Calculated properties

At the DFT-r2SCAN level, MnAu2 (space group I4/mmm) (remark: the magnetic order is undecided) shows a maximum atomic magnetic moment μ_max of 4.16 Bohr magnetons, a net magnetization of 0.98 T, an unsigned degree of spin polarisation at E_F of 15 % and an E(lowest non-FM order) − E(FM) of 1 meV per magnetic atom. Measurements on it find an ordered moment of 3.6 μB (powder, for Mn, 0 K, neutron diffraction) and a saturation moment per atom of 1.16 μB (tetragonal, in a saturating field, field-induced ferromagnetic state, extrapolated to infinite field and 0 K, magnetization).
According to DFT-r2SCAN, IrFeSr2O6 (space group #2) has a maximum atomic magnetic moment μ_max of 3.81 Bohr magnetons, a net magnetization of 0.67 T, an unsigned degree of spin polarisation at E_F of 100 % and an E(lowest non-FM order) − E(FM) of 54 meV per magnetic atom.
According to r2SCAN+U, Mg8Cu15GeO32 (space group #1) (remark: the magnetic order is undecided) has a maximum atomic magnetic moment μ_max of 0.67 Bohr magnetons, a net magnetization of 0.02 T and an E(lowest non-FM order) − E(FM) of -1 meV per magnetic atom.
According to r2SCAN+U, 2H-FeCuO2 has a maximum atomic magnetic moment μ_max of 4.00 Bohr magnetons, a net magnetization of 0.00 T and an E(lowest non-FM order) − E(FM) of -12 meV per magnetic atom. Experiment gives FeCuO2 (delafosite, R-3m) an ordered moment of 4.4 μB (for Fe). Experiment gives FeCuO2 (delafossite, rhombohedral, R-3m) a saturation moment per atom of 1.25 μB (powder, in a saturating field, 8 K, pulsed-field magnetization).
According to DFT-r2SCAN, OsZn15O16 (space group #1) has a maximum atomic magnetic moment μ_max of 1.60 Bohr magnetons and a net magnetization of 0.12 T.
At the DFT-r2SCAN level, Ni4Co3 (space group #139) shows a maximum atomic magnetic moment μ_max of 1.99 Bohr magnetons, a net magnetization of 1.30 T, an unsigned degree of spin polarisation at E_F of 68 % and an E(lowest non-FM order) − E(FM) of 43 meV per magnetic atom.
At the r2SCAN+rVV10 level, BiNdCa (space group #139) (remark: 4f moments left out; the magnetic order is undecided) shows a maximum atomic magnetic moment μ_max of 0.26 Bohr magnetons, a net magnetization of 0.05 T, an unsigned degree of spin polarisation at E_F of 1 % and an E(lowest non-FM order) − E(FM) of 0.0 meV per magnetic atom.
According to r2SCAN+rVV10, BaNpO3 (space group Pm-3m) has a maximum atomic magnetic moment μ_max of 2.55 Bohr magnetons and a net magnetization of 0.00 T.
According to DFT-r2SCAN, Pt4Co3 (space group #139) has a maximum atomic magnetic moment μ_max of 2.25 Bohr magnetons, a net magnetization of 0.90 T, an unsigned degree of spin polarisation at E_F of 57 % and an E(lowest non-FM order) − E(FM) of 13 meV per magnetic atom.
At the DFT-r2SCAN level, Zr15TaO32 (space group I222) (remark: the magnetic order is undecided) shows a maximum atomic magnetic moment μ_max of 0.38 Bohr magnetons, a net magnetization of 0.02 T and an E(lowest non-FM order) − E(FM) of 0.0 meV per magnetic atom.
According to B3LYP, W8Ba7TlO32 (space group #82) (remark: the magnetic order is undecided) has a maximum atomic magnetic moment μ_max of 0.30 Bohr magnetons and a net magnetization of 0.01 T.
At the DFT-r2SCAN level, SmFe2SiC (space group Cmcm) (remark: 4f moments left out) shows a maximum atomic magnetic moment μ_max of 1.94 Bohr magnetons, a net magnetization of 0.00 T, an unsigned degree of spin polarisation at E_F of 0.00 % and an E(lowest non-FM order) − E(FM) of -135 meV per magnetic atom.
At the DFT-r2SCAN level, Fe6MnGe (space group #225) shows a maximum atomic magnetic moment μ_max of 3.83 Bohr magnetons, a net magnetization of 1.25 T, an unsigned degree of spin polarisation at E_F of 11 % and an E(lowest non-FM order) − E(FM) of -23 meV per magnetic atom.
At the DFT-r2SCAN level, Al3Fe2 (space group #139) shows a maximum atomic magnetic moment μ_max of 1.23 Bohr magnetons, a net magnetization of 0.00 T, an unsigned degree of spin polarisation at E_F of 0.00 % and an E(lowest non-FM order) − E(FM) of -38 meV per magnetic atom.
According to DFT-r2SCAN, Cu2Ni15La2 (space group #166) has a maximum atomic magnetic moment μ_max of 0.59 Bohr magnetons, a net magnetization of 0.33 T, an unsigned degree of spin polarisation at E_F of 69 % and an E(lowest non-FM order) − E(FM) of 26 meV per magnetic atom.
At the DFT-r2SCAN level, GaMoO2 (space group P2/c) shows a maximum atomic magnetic moment μ_max of 0.43 Bohr magnetons, a net magnetization of 0.00 T and an unsigned degree of spin polarisation at E_F of 0.00 %.
According to DFT-r2SCAN, Mn4TiZr (space group #12) has a maximum atomic magnetic moment μ_max of 3.31 Bohr magnetons, a net magnetization of 0.00 T and an unsigned degree of spin polarisation at E_F of 0.00 %.
According to DFT-r2SCAN, Pt6MnSb (space group #123) has a maximum atomic magnetic moment μ_max of 4.20 Bohr magnetons, a net magnetization of 0.00 T, an unsigned degree of spin polarisation at E_F of 0.00 % and an E(lowest non-FM order) − E(FM) of -8 meV per magnetic atom.
According to r2SCAN+U, Mg7Ni16GaO32 (space group I-42m) (remark: the magnetic order is undecided) has a maximum atomic magnetic moment μ_max of 1.11 Bohr magnetons, a net magnetization of 0.35 T, an unsigned degree of spin polarisation at E_F of 100 % and an E(lowest non-FM order) − E(FM) of 6 meV per magnetic atom.
At the DFT-r2SCAN level, TiMn2Ga5 (space group I4/mmm) shows a maximum atomic magnetic moment μ_max of 3.19 Bohr magnetons, a net magnetization of 0.59 T, an unsigned degree of spin polarisation at E_F of 24 % and an E(lowest non-FM order) − E(FM) of 14 meV per magnetic atom.
At the DFT-r2SCAN level, IrMn3Ge (space group #198) (remark: the magnetic order is undecided) shows a maximum atomic magnetic moment μ_max of 3.91 Bohr magnetons, a net magnetization of 0.56 T, an unsigned degree of spin polarisation at E_F of 12 % and an E(lowest non-FM order) − E(FM) of -39 meV per magnetic atom. In experiments on it, the ordered moment is 3.39 μB (for Mn, by neutron diffraction, on a powder).
According to DFT-HSE06, Li2MnC2O6 (space group #43) has a maximum atomic magnetic moment μ_max of 4.24 Bohr magnetons, a net magnetization of 0.00 T and an E(lowest non-FM order) − E(FM) of -2 meV per magnetic atom.
At the DFT-r2SCAN level, In3Cu3O8 (space group #12) shows a maximum atomic magnetic moment μ_max of 0.95 Bohr magnetons, a net magnetization of 0.00 T, an unsigned degree of spin polarisation at E_F of 0.00 % and an E(lowest non-FM order) − E(FM) of -4 meV per magnetic atom.
At the DFT-r2SCAN level, Fe65Si63 (space group #221) (remark: the magnetic order is undecided) shows a maximum atomic magnetic moment μ_max of 3.08 Bohr magnetons, a net magnetization of 0.04 T and an unsigned degree of spin polarisation at E_F of 37 %.
At the DFT-r2SCAN level, FeMn4Ge3 (space group #182) shows a maximum atomic magnetic moment μ_max of 3.46 Bohr magnetons, a net magnetization of 1.58 T, an unsigned degree of spin polarisation at E_F of 9 % and an E(lowest non-FM order) − E(FM) of 31 meV per magnetic atom. Experimentally, Mn0.8Fe0.2Ge0.6 (alloy, P63/mcm) has a saturation moment per atom of 1.469 μB (saturation moment per metal atom).
At the r2SCAN+rVV10 level, Y3N2 (space group #166) (remark: the magnetic order is undecided) shows a maximum atomic magnetic moment μ_max of 0.10 Bohr magnetons, a net magnetization of 0.02 T, an unsigned degree of spin polarisation at E_F of 8 % and an E(lowest non-FM order) − E(FM) of 2 meV per magnetic atom.
According to DFT-r2SCAN, Sc15RuW16N48 (space group P1) (remark: the magnetic order is undecided) has a maximum atomic magnetic moment μ_max of 0.64 Bohr magnetons, a net magnetization of 0.01 T and an E(lowest non-FM order) − E(FM) of 0.0 meV per magnetic atom.
At the DFT-r2SCAN level, Ru4Cu3NaO12 (space group #204) shows a maximum atomic magnetic moment μ_max of 1.05 Bohr magnetons, a net magnetization of 0.35 T and an unsigned degree of spin polarisation at E_F of 100 %.
At the DFT-r2SCAN level, MnGa2F6 (space group C2/c) shows a maximum atomic magnetic moment μ_max of 4.23 Bohr magnetons, a net magnetization of 0.00 T and an E(lowest non-FM order) − E(FM) of -2 meV per magnetic atom.
At the DFT-HSE06 level, V4Mn3GdO12 (space group #204) shows a maximum atomic magnetic moment μ_max of 6.98 Bohr magnetons and a net magnetization of 1.54 T.
At the r2SCAN+U level, Ba2CeMnO5 (space group Imma) shows a maximum atomic magnetic moment μ_max of 3.86 Bohr magnetons, a net magnetization of 0.00 T and an E(lowest non-FM order) − E(FM) of -58 meV per magnetic atom.
At the DFT-r2SCAN level, AlBa2Si (space group #38) (remark: the magnetic order is undecided) shows a maximum atomic magnetic moment μ_max of 0.11 Bohr magnetons, a net magnetization of 0.06 T and an unsigned degree of spin polarisation at E_F of 16 %.